First-principles data

Crystal, Space group, System, Method, Result, experiment
Heusler NbCo2Al, -, -, PBEsol+SOC, "density of states within about 0.2 eV of the Fermi level 0.359 states/eV per atom; largest spin moment on one atom 1.003 μB; largest orbital moment on one atom, in size 0.036 μB", ordered moment 0.67 μB (for Co)
Cd6Cu, R-3, -, HSE06, density of states within about 0.2 eV of the Fermi level 0.288 states/eV per atom, -
Ag1 Al4 Co1 Rh2, R-3m, -, LDA, density of states within about 0.2 eV of the Fermi level 0.518 states/eV per atom, -
NbRhNi2, P4/mmm, -, PBEsol, density of states within about 0.2 eV of the Fermi level 0.485 states/eV per atom; mean Fermi velocity 2.380 10⁵ m/s; shear modulus (Hill average) 121.2 GPa; Young's modulus (Hill average) 312.6 GPa; elastic constant C11 375.3 GPa; elastic constant C12 204.2 GPa, -
Ga1 N2 Sb1, R-3m, -, PBEsol, density of states within about 0.2 eV of the Fermi level 0.172 states/eV per atom; mean Fermi velocity 4.874 10⁵ m/s, -
Ti2WAl2, C2/m, "+2.4% biaxial strain in the (001) plane, other dimensions held", r2SCAN, "density of states within about 0.2 eV of the Fermi level 0.709 states/eV per atom; energy relative to the unstrained cell 19.63 meV/atom; mean in-plane stress, positive in tension 7.707 GPa", -
Mg3YLu2Pd2Au, Amm2, -, MS2, density of states within about 0.2 eV of the Fermi level 0.756 states/eV per atom, -
Cu2Ag6In, Immm, -, r2SCAN, density of states within about 0.2 eV of the Fermi level 0.292 states/eV per atom, -
BaSr2Hg4, Immm, -, LDA, density of states within about 0.2 eV of the Fermi level 0.649 states/eV per atom, -
Ru3PtNiAl5, P4mm, +1.5% shear strain between [001] and [100], WC, density of states within about 0.2 eV of the Fermi level 0.432 states/eV per atom, -
Ag1 Al1, Pmma, -, PBEsol, density of states within about 0.2 eV of the Fermi level 0.186 states/eV per atom, -
Hf3In2, R-3m, at 0.5 GPa, PBEsol, density of states within about 0.2 eV of the Fermi level 0.969 states/eV per atom, -
VAu5As, P4/mmm, on the lattice of VPd5As, HSE06, density of states within about 0.2 eV of the Fermi level 0.356 states/eV per atom; spin polarisation near the Fermi level 10.79 %; largest spin moment on one atom 2.526 μB, -
Ga2 In1, I4/mmm, with the lattice vectors of InSn2, LDA, density of states within about 0.2 eV of the Fermi level 0.500 states/eV per atom; mean Fermi velocity 9.162 10⁵ m/s, -
PtB (platinum monoboride), I4/mmm, +3.6% shear deformation between [110] and [001], PBEsol, density of states within about 0.2 eV of the Fermi level 0.096 states/eV per atom; energy relative to the unstrained cell 3.040 meV/atom; shear stress 1.992 GPa, -
Cu3 Sb4, C2/m, P = 7.5 GPa, PBEsol, density of states within about 0.2 eV of the Fermi level 0.351 states/eV per atom, -